- AlGa7Te4Se4 (P3m1), neutral gallium vacancy (V_Ga) (site 6 of 7), simulation box of 48 atoms: HSE06+D3(BJ) (remark: doubtful: a label or description may not fit the structure that was computed) computed largest eigenvalue gap in the neighborhood of the Fermi level 0.419 eV, computed occupied-unoccupied gap 0.000 eV
- Nb4AsP3 (Pc): HSE06 computed largest eigenvalue gap in the neighborhood of the Fermi level 0.290 eV
- orthorhombic CaGe2O5: HSE06 computed largest eigenvalue gap in the neighborhood of the Fermi level 4.889 eV, computed occupied-unoccupied gap 4.889 eV
- HgC4N2H4Br2 (C2/m): GW (G0W0 from r2SCAN) computed largest eigenvalue gap in the neighborhood of the Fermi level 4.399 eV, computed occupied-unoccupied gap 4.399 eV
- TiZr2Se6, neutral selenium-on-titanium antisite defect (Se_Ti) in a sheet, simulation box of 36 atoms: HISS computed largest eigenvalue gap in the neighborhood of the Fermi level 1.485 eV, computed occupied-unoccupied gap 1.485 eV
- HgCaSrP2 (Cmc2_1), barium-for-strontium substitution (Ba_Sr), site fraction 1/6: HSE06 computed largest eigenvalue gap in the neighborhood of the Fermi level 1.151 eV, computed occupied-unoccupied gap 1.151 eV
- M-NbYO4: DD-PBE0 computed largest eigenvalue gap in the neighborhood of the Fermi level 5.809 eV, computed occupied-unoccupied gap 5.809 eV; vs observed: optical gap 4.1 eV (absorbance spectrum)
- BaTiAs2O8 (C2/m): r2SCAN computed largest eigenvalue gap in the neighborhood of the Fermi level 3.041 eV, computed occupied-unoccupied gap 3.041 eV
- GaIn5P6 (P1): r2SCAN computed largest eigenvalue gap in the neighborhood of the Fermi level 1.163 eV, computed occupied-unoccupied gap 1.163 eV
- CuLa3SiS7 (P6_3), chlorine-for-sulfur substitution (Cl_S) (site 3 of 3), site fraction 1/28: HSE06 computed largest eigenvalue gap in the neighborhood of the Fermi level 2.597 eV, computed occupied-unoccupied gap 0.000 eV
- SnAl2Te (I-42d): PBEsol+D3(BJ) computed largest eigenvalue gap in the neighborhood of the Fermi level 1.116 eV, computed occupied-unoccupied gap 1.116 eV
- Pb7S6Se (R-3), neutral selenium-on-sulfur antisite defect (Se_S), simulation box of 28 atoms: HSE06 computed largest eigenvalue gap in the neighborhood of the Fermi level 0.853 eV, computed occupied-unoccupied gap 0.853 eV
- zinc-blende AlAs: r2SCAN computed largest eigenvalue gap in the neighborhood of the Fermi level 1.812 eV, computed occupied-unoccupied gap 1.812 eV; vs observed: band gap 2.15 eV (zincblende, 300 K, indirect, excitonic gap, photoluminescence)
- Cd2Mg2Se3Te (R3m), bromine-for-tellurium substitution (Br_Te), site fraction 1/4: HSE06 computed largest eigenvalue gap in the neighborhood of the Fermi level 1.695 eV, computed occupied-unoccupied gap 0.000 eV
- SiO2 (Ibam), iridium-for-silicon substitution (Ir_Si) (site 1 of 2), Ir doping level: 16.7%: evGW0@r2SCAN computed largest eigenvalue gap in the neighborhood of the Fermi level 3.551 eV, computed occupied-unoccupied gap 3.551 eV; vs observed: undoped SiO2 (hexagonal, P3121): band gap 8.9 eV (direct)
- TaAlPb2O6 (Fm-3m): HSE06 computed largest eigenvalue gap in the neighborhood of the Fermi level 3.759 eV, computed occupied-unoccupied gap 3.759 eV
- KGdPdO3 (C2/m): DSH computed largest eigenvalue gap in the neighborhood of the Fermi level 3.724 eV, computed occupied-unoccupied gap 3.724 eV, maximum local spin moment 6.981 Bohr magnetons
- Ga3AlN4 (Fmm2), neutral Al-on-Ga antisite (site 1 of 3), 32-atom cell: LDA computed largest eigenvalue gap in the neighborhood of the Fermi level 2.566 eV, computed occupied-unoccupied gap 2.566 eV; vs observed: Al0.25Ga0.75N (alloy, amorphous): optical gap 4.1 eV (film, from transmission cutoff near 300 nm, UV-visible transmission)
- VAgF6 (P4_2/mcm): DD-PBE0 computed largest eigenvalue gap in the neighborhood of the Fermi level 3.252 eV, computed occupied-unoccupied gap 3.252 eV
- monoclinic NbInO4, aluminum-for-indium substitution (Al_In), site fraction 1/4: PBEsol computed largest eigenvalue gap in the neighborhood of the Fermi level 3.273 eV, computed occupied-unoccupied gap 3.273 eV
- Zn3CdS3Se (P3m1), neutral sulfur vacancy (V_S) (next to 3 Cd and 1 Zn), simulation box of 32 atoms: HSE06 computed largest eigenvalue gap in the neighborhood of the Fermi level 2.390 eV, computed occupied-unoccupied gap 2.390 eV
- ordered GaP0.125As0.875 (Pmm2): HSE06 computed largest eigenvalue gap in the neighborhood of the Fermi level 1.550 eV, computed occupied-unoccupied gap 1.550 eV
- ordered In0.625Al0.375As (Pm): r2SCAN computed largest eigenvalue gap in the neighborhood of the Fermi level 0.888 eV, computed occupied-unoccupied gap 0.888 eV
- SnAg2CaS4 (I-42m), neutral silver vacancy (V_Ag), simulation box of 32 atoms: r2SCAN computed largest eigenvalue gap in the neighborhood of the Fermi level 1.547 eV, computed occupied-unoccupied gap 0.000 eV
- HfSrO3 (Cmcm), yttrium-for-strontium substitution (Y_Sr) (8-fold site), site fraction 1/8: r2SCAN computed largest eigenvalue gap in the neighborhood of the Fermi level 4.586 eV, computed occupied-unoccupied gap 0.000 eV; vs observed: undoped HfSrO3 (cubic perovskite, Pm-3m): band gap 6.1 eV
- CuLi6B4O10 (P1), neutral oxygen vacancy (V_O) (site 4 of 10), simulation box of 42 atoms: BEEF-vdW computed largest eigenvalue gap in the neighborhood of the Fermi level 1.869 eV, computed occupied-unoccupied gap 0.560 eV
- monoclinic Cu2SiS3 (Cc), Sb substituting for Si, 16.7% Sb: HSE06 computed largest eigenvalue gap in the neighborhood of the Fermi level 1.985 eV, computed occupied-unoccupied gap 0.000 eV; vs observed: undoped Cu2SiS3 (Cc): band gap 2.56 eV (powder)
- orthorhombic SiSe2 (Ibam), tungsten-for-silicon substitution (W_Si), site fraction 1/16: HSE06+D3(BJ) (remark: doubtful) computed largest eigenvalue gap in the neighborhood of the Fermi level 1.434 eV; vs observed: undoped SiSe2 (phase not stated): band gap 2.4 eV
- Zn7BeTe8 (Amm2): AM05 computed largest eigenvalue gap in the neighborhood of the Fermi level 1.440 eV, computed occupied-unoccupied gap 1.440 eV
- zircon-type VLuO4 (I4_1/amd): r2SCAN0 computed largest eigenvalue gap in the neighborhood of the Fermi level 5.513 eV, computed occupied-unoccupied gap 5.513 eV; vs observed: band gap 3.76 eV (optical absorption)
- Ga6TeSe5 (P3m1), neutral selenium vacancy (V_Se) (site 3 of 5), simulation box of 36 atoms: TASK computed largest eigenvalue gap in the neighborhood of the Fermi level 0.603 eV, computed occupied-unoccupied gap 0.603 eV
- ordered GaSe0.75S0.25 (C2/m), bismuth-for-sulfur substitution (Bi_S), site fraction 1/4: HSE06+D3(BJ) (remark: doubtful) computed largest eigenvalue gap in the neighborhood of the Fermi level 0.962 eV